Computed values

Q: What does HSE06@PBE give for ordered Mg$_{0.25}$Hg$_{0.25}$Zn$_{0.5}$S (11$\bar{2}$0) [P3m1] (5.9 Å thick)?
A: The electron affinity is 3.6 eV.

Q: What does DFT (PBE) give for La$_2$P$_2$TeZn (11$\bar{2}$0) [P$\bar{6}$m2] (9.2 Å thick)?
A: The electron affinity is 3.3 eV.

Q: What does PBE+D3(BJ) give for a sheet of epsilon-InSe [P-6m2] (3 layers)?
A: The electron affinity is 4.7 eV.
As measured, InSe (layered, R3m) has an electron affinity of 4.45 eV (few layers).

Q: What does DFT (PBE) give for the (100) surface of HfSiO4 [Pmn21] (8.9 Å film)?
A: The electron affinity is 2.6 eV.

Q: What does DFT (PBEsol) give for the (11-20) surface of GaVC2 [R3m] (9.8 Å film)?
A: The electron affinity is 3.9 eV.

Task: estimate the DFT-LDA result for As$_2$GeMg (110) [I$\bar{4}$2d] (4.2 Å thick).
Answer: electron affinity 4.4 eV

Q: What does DFT-LDA give for the (100) surface of SnGe [Pmna] (6.4 Å film, hydrogen-capped)?
A: The electron affinity is 4.0 eV.

Task: estimate the DFT (PBEsol) result for the (11-20) surface of CdZnS2 [R3m] (3.9 Å film).
Answer: electron affinity 3.7 eV

Task: estimate the DFT-LDA result for the (010) surface of InGa4AlN6 [Cm] (9.8 Å film).
Answer: electron affinity 4.5 eV

Q: What does DFT (PBE) give for SSn (010) [Pnma] (4.0 Å thick)?
A: The electron affinity is 3.9 eV.
In the lab, SSn (Pnma) shows an electron affinity of 3.65 eV (single crystal, 300 K, XPS and IPES).

Q: What does PBE+rVV10L give for wurtzite InN (11$\bar{2}$0) [P6$_3$mc] (7.1 Å thick)?
A: The electron affinity is 4.9 eV.
When InN (P63mc) is measured, the electron affinity is 5.8 eV (approximate value).

Q: What does PBE0@PBE give for ordered Ga$_{0.5}$Al$_{1.5}$O$_3$ (11$\bar{2}$0) [R$\bar{3}$] (7.3 Å thick)?
A: The electron affinity is 3.4 eV.

Task: estimate the PW91 result for GaLiO$_2$ (100) [Pna2$_1$] (8.1 Å thick).
Answer: electron affinity 3.7 eV

Task: estimate the HSE06@PBE result for zinc-blende GaP (110) [F$\bar{4}$3m] (13.5 Å thick).
Answer: electron affinity 4.1 eV
Measurements on it find an electron affinity of 3.45 eV (single crystal, (110) face, cleaved surface, approximate preliminary value, photoemission).

Q: What does BLYP+D3(BJ) give for BrCuTe$_2$ (010) [P2$_1$/c] (12.0 Å thick)?
A: The electron affinity is 5.0 eV.

Task: estimate the PBE+D3(BJ) result for a two-dimensional crystal of SmSI-type ClHfN (1-layer).
Answer: electron affinity 4.3 eV

Task: estimate the DFT (PBE) result for the (110) surface of cubic K2SiF6 [Fm-3m] (11.7 Å film).
Answer: electron affinity 1.6 eV

Q: What does HSE06@PBE give for the (110) surface of stishovite (SiO2) [P42/mnm] (11.9 Å film)?
A: The electron affinity is 3.3 eV.
Experimentally, SiO2 (amorphous) has an electron affinity of 0.9 eV (300 K, approximate).

Task: estimate the HSE06@PBE result for CsCl-type AuCs (110) (9.3 Å thick).
Answer: electron affinity 2.3 eV
As measured, AuCs (Pm-3m) has an electron affinity of 1.4 eV.

Task: estimate the PW91 result for the (111) surface of K2S [Fm-3m] (17.2 Å film).
Answer: electron affinity 1.2 eV

Q: What does DFT (PBEsol) give for the (100) surface of GeSc2Se2Te2 [Imm2] (11.2 Å film)?
A: The electron affinity is 4.2 eV.

Q: What does DFT (PBE) give for wurtzite AlN (10$\bar{1}$0) [P6$_3$mc] (10.7 Å thick)?
A: The electron affinity is 2.9 eV.
In the lab, AlN (P63mc) shows an electron affinity of 1.9 eV.

Task: estimate the DFT (PBE) result for the (001) facet of reidite (O$_4$SiZr) (5.3 Å thick).
Answer: electron affinity 3.3 eV

Task: estimate the HSE06@PBE result for Cd$_2$Se$_2$TeZn (11$\bar{2}$0) [P3m1] (4.4 Å thick).
Answer: electron affinity 3.4 eV